Simulation summary

With PBE, we obtain for Sr$_{2}$F$_{3}$Cl (R3m) a volume of 20.7 Å³ per atom.

Calculations on La$_{2}$FeBiO$_{6}$ (R$\bar{3}$) with PBE (remark: not the ground state) yield a volume of 14.9 Å³ per atom.

Calculations on LiNiOS (R3m) with MACE-MPA-0 (machine-learned potential) yield a volume of 12.0 Å³ per atom.

Calculations on BiSbS2 (P3m1) (+3.6% biaxial strain in the (0001) plane) with PET-OMat-S+D3(BJ) (machine-learned potential) yield a volume of 26.4 Å³ per atom.

With PBEsol, we obtain for TiZrO4 (R-3m) (at 6 GPa) a volume of 9.7 Å³ per atom.

With r²SCAN, we obtain for Ir$_{3}$PdGeSi$_{3}$ (Pm) a volume of 14.8 Å³ per atom.

With PBEsol, we obtain for Pb$_{2}$HfTiO$_{6}$ (P4/mmm) (at a pressure of 15 GPa) a volume of 12.1 Å³ per atom.

With PBE, we obtain for LaAg2In (Fm-3m) a volume of 23.8 Å³ per atom. Measurements on it find a volume of 22.90 Å³/atom (diffraction).

With GFN1-xTB (tight binding), we obtain for GeSi$_{9}$ (R3m) ((0001) in-plane biaxial strain of -2.25%) a volume of 21.5 Å³ per atom.

With r²SCAN, we obtain for GaN a volume of 11.4 Å³ per atom. Experiment gives it a volume of 11.52 Å³/atom (diffraction).

With optB88-vdW, we obtain for InBi (F-43m) (-2.4% biaxial strain in the (110) plane) a volume of 39.8 Å³ per atom. In experiments on unstrained InBi (P4/nmm), the volume is 29.88 Å³/atom (diffraction).

Calculations on La$_{2}$TiFeO$_{6}$ (P4/mmm) with CHGNet 0.3.0 (machine-learned potential) yield a volume of 12.4 Å³ per atom.